First-principles data

When GaPdMo [P-6m2] is calculated with SG4, the cell volume per atom is 14.7 A^3/atom.

We ran r2SCAN on lanthanum tungsten nitride [Cmcm] and found that its electron effective mass m* is 1.03 m0.

When NiNb5 [P4/mmm] is calculated with RPA@r2SCAN, the E_f is -0.02 eV atom⁻¹.

We ran B1WC on lanthanum fluoride sulfide [P6_3/mmc] and found that its calculated smallest direct gap is 2.919 eV. In the lab, LaSF (P4/nmm) shows an optical gap of 2.8 eV (at an unstated temperature).

When Mg2MoPt3 [P4/mmm] is calculated with HSE06, the DOS within ~0.2 eV of E_F is 0.316 states/eV per atom.

When CdMgSeTe [I2_12_12_1] is calculated with revPBE0, the calculated VBM–CBM gap is 2.86 eV.

We ran PET-OMAD-S (machine-learned potential) on SrBa3N4Cl2 [P1] and found that its aggregate shear-wave velocity V_S is 2.132 km s⁻¹ and its Debye temperature from elastic wave velocities is 252.6 K.

When AlInP2 [P3m1] (+1.5% equibiaxial strain in (0001)) is calculated with LDA, the strain energy is 4.910 meV atom⁻¹ and the mean in-plane stress σ_∥ (positive = tensile) is 2.442 GPa.

When HgPtCl6 [C2/m] is calculated with vdW-DF (remark: without LO-TO splitting), the ω_max(Γ) is 299 cm-1.

When CuAgSrGe2 [I-4m2] is calculated with PET-OMat-S (machine-learned potential), the cell volume per atom is 20.5 A^3/atom.

We ran r2SCAN+SOC on Co2TaTiSi2 [Amm2] (-3.6% equibiaxial strain in (010)) and found that its DOS within ~0.2 eV of E_F is 0.762 states/eV per atom, its strain energy is 13.24 meV atom⁻¹ and its mean in-plane stress σ_∥ (positive = tensile) is -3.401 GPa.

When Zr2RuHg [P4/mmm] (on the lattice of Zr2RuZn) is calculated with revTPSS, the DOS within ~0.2 eV of E_F is 0.704 states/eV per atom and the mean carrier speed at the Fermi energy is 3.642 10⁵ m/s.

We ran LDA on BiAl2AsTe4 [P2/m] (remark: without LO-TO splitting) and found that its ω_max(Γ) is 235 cm-1.

We ran PBEsol on BeSiAs2 [Pna21] and found that its harmonic mean of the directional hole effective masses is 0.278 m0, its polycrystalline shear modulus in the Voigt-Reuss-Hill approximation is 57.92 GPa, its Hill Young's modulus E_H is 140.6 GPa, its VRH Poisson's ratio is 0.213 and its polycrystalline longitudinal elastic wave velocity v_l is 6.192 km s⁻¹.

When ZrZn2N2 [P-3m1] is calculated with PET-OMAD-S (machine-learned potential), the E_f is -0.66 eV atom⁻¹.

We ran r2SCAN on Sn2Si3C4Ge [R3m] (under 1.5 GPa) and found that its DOS within ~0.2 eV of E_F is 0.096 states/eV per atom.

When In2Al2PAsSb2 [Fmm2] (uniaxial strain ∥ [100]: +1%) is calculated with HSE06, the largest P–ligand distance in the first coordination shell is 2.586 angstrom and the average transverse strain is -0.254 %.

We ran HISS on ScLu3B8 [P6/mmm] and found that its bulk modulus B is 194 GPa.

We ran HSE06 on CoGaF6 [R-3] and found that its net magnetization is 0.50 μB per atom.

When Hg2Mg3Te5 [R3m] (under 4 GPa) is calculated with HSEsol, the calculated VBM–CBM gap is 1.43 eV.

We ran r2SCAN on CuMgBaAs2 [I-4m2] and found that its ρλ along the c-axis is 22.96 10⁻¹⁶ Ω m².

We ran WC on PtNb4 [Fmmm] and found that its DOS within ~0.4 eV of E_F is 1.026 states/eV per atom.

When CuAgWS4 [I222] is calculated with vdW-DF3-opt1, the harmonic mean of the directional hole effective masses is 0.965 m0 and the largest normal-mode wavenumber at the simulation cell's Brillouin-zone center is 443.6 cm-1.

When RbPbIrH6 [F-43m] is calculated with r2SCAN+rVV10, the electron effective mass m* is 0.56 m0.

When In2AuTi [P4/mmm] (uniaxial strain ∥ [001]: -2.4%) is calculated with PET-OMat-S (machine-learned potential) (remark: without LO-TO splitting), the ω_max(Γ) is 216 cm-1.

When Sc2SiSe [R-3m] is calculated with LDA, the softest optical mode frequency at q = 0 (negative if unstable) is 189.2 cm-1.

We ran PBEsol on Sr2AlO4 [I4/mmm] and found that its elastic constant C44 is 54.62 GPa, its VRH Poisson's ratio is 0.288, its polycrystalline longitudinal elastic wave velocity v_l is 6.370 km s⁻¹, its aggregate shear-wave velocity V_S is 3.475 km s⁻¹ and its Debye temperature from elastic wave velocities is 495.4 K.

We ran TPSS on SnPtTa6 [Pm-3] (remark: doubtful: the average over energy may be far from the value at the Fermi level itself, and can even change the other way) and found that its DOS within ~0.2 eV of E_F is 1.395 states/eV per atom.

We ran r2SCAN on ZnTiZr [P4/nmm] and found that its E_f is -0.18 eV atom⁻¹.

When NH4At [Imm2] (-1% equibiaxial strain in (001)) is calculated with PET-MAD-S 1.6 (machine-learned potential), the cell volume per atom is 17.7 A^3/atom.

When Al3PAs2 [P3m1] is calculated with PBEsol, the cell volume per atom is 22.0 A^3/atom.

We ran WC on TiAl3-type Pt3V (uniaxial strain ∥ [110]: +0.75%) and found that its net magnetization is 0.13 μB per atom. Experiment gives unstrained Pt3V (I4/mmm) a saturation moment per atom of 0.025 μB (4.2 K, high-field magnetization to 150 kOe).